DFT results

| Crystal | Symmetry | Method | Theoretical energy gap [eV] | experiment |
|---|---|---|---|---|
| monoclinic Hf2IrSi2 | C2/m, no. 12 | LDA | 0.00 | - |
| cubic perovskite CaSnO3 | - | PBEsol | 1.71 | CaSnO3 (Pnma): band gap 4.6 eV (powder, diffuse reflectance) |
| cubic Zr2Pt6B | Fm-3m, no. 225 | optB88-vdW | 0.00 | - |
| monoclinic Cd4In2AsPN8 | Pm, no. 6 | rSCAN | 0.46 | - |